First-principles data

PdSe2 (Pa-3, no. 205), -1.5% biaxial strain in the (110) plane; r²SCAN; volume: 20.0 Å³/atom [experiment: unstrained PdSe2 (Pbca): volume = 21.20 Å³/atom (diffraction)]
SnGe5S6 (Pm, no. 6); HSE06@PBE (remark: doubtful: the step to a band edge, which was taken from another method's bands, may not hold here); calculated smallest direct gap: 0.493 eV
TaCrN2 (P-6); AM05; magnetic moment: 0.29 μB/atom
stannite-type Cu2CdSnSe4, -0.8% biaxial strain in the (001) plane; PET-OMAD-S (machine-learned potential); volume: 23.9 Å³/atom [experiment: unstrained Cu2CdSnSe4 (I-42m): volume = 24.26 Å³/atom (diffraction)]